formula  space group  system  method  calculated energy band gap [eV]  experimental value
Ta6Mo5Co intermetallic  Immm, orthorhombic  (001) surface, film thickness 13.5 Å  HSE06  0.00  -
cesium rubidium osmium oxide CsRbOsO4  I-4, tetragonal  -  LDA  1.14  -
Rh6Mn6ScLaP8  P-6m2, hexagonal  -  GGA-PBEsol  0.00  -
CdCs2GeO4  I-4, tetragonal  -  r²SCAN  3.08  -
KI  Fm-3m  -  AM05  4.06  band gap 6.2 eV (rocksalt)
Hf3ZrIr4Ni4 intermetallic  Cm, monoclinic  -  AM05  0.00  -
Th2N2Se  P-3m1, trigonal  (11-20) surface, film thickness 4.0 Å  HISS  2.66  -
LaCuIn3 intermetallic  I4mm, tetragonal  (100) surface, film thickness 9.0 Å  GGA-PBEsol  0.00  -
La2PtAl6Si4  R-3m  (10-11) surface, 3.6 Å film  GGA-PBEsol  0.00  -
YPt2Sn intermetallic  P6_3/mmc, hexagonal  (10-10) surface, film thickness 7.8 Å  HSE06  0.00  -
YGa  Cmcm  -  SCAN+rVV10  0.00  -
GeSi5  P2_1/m, monoclinic  (001) surface, 9.5-Å-thick slab passivated with hydrogen  r²SCAN  1.28  -
CsK2AsO4  I-42m  -  HSE03  4.98  -
Bi2Sr2O2Te3  C2/m, monoclinic  -  TASK  1.68  -
magnesium cadmium mercury telluride MgCd2HgTe4  R3m, rhombohedral  (11-20) surface, film thickness 9.2 Å  HSE06  2.06  -
Ta2Rh2In intermetallic  I4/mmm, tetragonal  (001) surface, film thickness 8.4 Å  r2SCAN+SOC  0.00  -
CaAuIn2  Cmcm  -  v2-sregTM  0.00  band gap 0 eV (metallic, no gap)
SnCa6SiNF  F-43m, cubic  -  LDA  0.00  -
NaIBr2  P63/mmc  (11-20) surface, 4.6 Å film  r2SCAN+D3(BJ)  2.16  -
SrCaSn intermetallic  F-43m, cubic  -  HSE06  1.07  -
Zr2Ti2VN5  I4mm  (110) surface, 4.4 Å film  HSE06  0.00  -
C54 TiGe2  Fddd  (110) surface, 8.6 Å film  HSE06  0.00  bulk TiGe2 (Fddd): band gap 0 eV (metallic, no gap)
yttrium silver sulfide YAgS2  P-42_1m, tetragonal  (001) surface, film thickness 12.2 Å  GGA-PBEsol  1.81  -
Ti2MoGa2 intermetallic  P4/mbm, tetragonal  (101) surface, film thickness 12.1 Å  r²SCAN  0.00  -